Computed values

Crystal & Symmetry & Method & Density of states within about 0.2 eV of the Fermi level [states/eV per atom] & Mean Fermi velocity [10⁵ m/s] & Spin polarisation near the Fermi level [%] & Largest spin moment on one atom [μB] & experiment \\
\hline
Co & Fm-3m & DFT (PBE) & 1.123 & 3.816 & -73.75 & 1.683 & Co (cubic close-packed (fcc), nanocrystalline, Fm-3m): ordered moment = 1.8 μB (film, 21.6 nm, for Co, 300 K, SQUID magnetometry) \\